* SnSbSe$_2$ (#11), (001) in-plane biaxial strain of -0.5%: hybrid DFT (HSE06) N(E) within ~0.2 eV of E$_F$ 0.157 states/eV per atom
* alpha-boron suboxide: r2SCAN0 computed E$_g$ 3.58 eV
* tetragonal SrZrO3 (I4/mcm): hybrid DFT (HSE06) mean atomic volume 13.9 A^3/atom; vs experiment: SrZrO3 (Pnma): volume = 13.79 Å³/atom (diffraction)
* LiUFe4As4 (Cmmm): DFT-PBEsol (remark: doubtful) N(E) within ~0.2 eV of E$_F$ 0.984 states/eV per atom, maximum local spin moment 1.729 Bohr magnetons
* lanthanum yttrium oxide (#221): HLE17 median of the optical transition energies 2.615 eV
* LiCd$_2$GaS$_4$ (#121): DFT-PBEsol mean atomic volume 22.2 A^3/atom
* Hf$_3$TiS$_4$Se$_4$ (#164), +1.5% biaxial strain in (0001), no Poisson relaxation: rev-vdW-DF2 N(E) within ~0.4 eV of E$_F$ 0.184 states/eV per atom, energy difference ΔE with respect to the unstrained lattice 4.271 meV atom⁻¹, direction-averaged in-plane stress σ$_{ip}$ (positive for tension) 2.123 GPa
* Fe$_4$CoPd$_2$Ni (#123): OFR2 N(E) within ~0.2 eV of E$_F$ 0.814 states/eV per atom, spin polarization P close to the Fermi level -63.26 %, maximum local spin moment 2.785 Bohr magnetons
* stibnite Sb2S3 (Pnma), -1.5% uniaxial strain along [001]: r2SCAN+D3(BJ) mean atomic volume 24.3 A^3/atom; vs experiment: unstrained Sb2S3 (Pnma): volume = 24.16 Å³/atom (diffraction)
* Cs2CaCu2S4 (C2/m): PET-OMAD-S (machine-learned potential) (remark: without LO-TO splitting) top zone-centre optical mode 286 cm⁻¹
* rock-salt GeS (Fm-3m): DFT (LDA) mean atomic volume 18.5 A^3/atom; vs experiment: GeS (Pnma): volume = 20.48 Å³/atom (diffraction)
* Sb$_2$AsTe (#12), +1.5% [010]/[100] shear strain: hybrid DFT (HSE06) computed E$_g$ 0.00 eV
* Li$_2$ZnSiSe$_2$Te$_2$ (#5): DFT-PBEsol (remark: doubtful) electron effective mass 0.27 m0
* TiFeSi$_2$ (#225): DFT (r2SCAN) formation energy -0.09 eV atom⁻¹
* Pd$_3$In (#221), +0.8% strain applied along the [111] axis: HSE03 N(E) within ~0.2 eV of E$_F$ 0.512 states/eV per atom, Fermi velocity averaged over the Fermi surface 5.390 10⁵ m/s
* K$_2$NiPbO$_4$ (#10), opposite spins on successive (100) layers: GAM maximum local spin moment 1.503 Bohr magnetons
* SrHOF (P63mc), +4.5% shear strain between [1-100] and [11-20]: hybrid DFT (HSE06) mean nearest-neighbor separation 1.711 Å, shortest Sr–X distance (X in the first shell) 2.462 Å, maximum first-shell bond length around strontium 3.177 Å
* zinc telluride (#181): DFT (r2SCAN) computed minimum direct band gap 1.030 eV; vs experiment: ZnTe (sphalerite, F-43m): band gap = 2.25 eV (at Γ)
* Zr$_4$NO (#109), -3% uniaxial deformation along [001], cell otherwise fixed: DFT (r2SCAN) mean nearest-neighbor separation 2.234 Å, shortest N–X distance (X in the first shell) 2.232 Å, maximum first-shell bond length around nitrogen 2.248 Å
* N-niobium(V) oxide: DFT (r2SCAN) electron effective mass 0.69 m0; vs experiment: Nb2O5 (α): electron mass = 4 m_e (oxygen-deficient, n-type, Seebeck effect)
* Ga$_5$NPAs$_3$ (#44): TASK hole effective mass (harmonic mean over directions) 0.185 m0
* W$_2$Se (#12): OFR2 computed E$_g$ 0.00 eV
* MgCd2Zn3Te6 (Cm), -2.25% biaxial strain in the (010) plane, other dimensions held: GW (G₀W₀@r2SCAN) computed minimum direct band gap 2.196 eV
* RhAsS (#31): evGW0@r2SCAN computed minimum direct band gap 1.669 eV, median of the optical transition energies 3.878 eV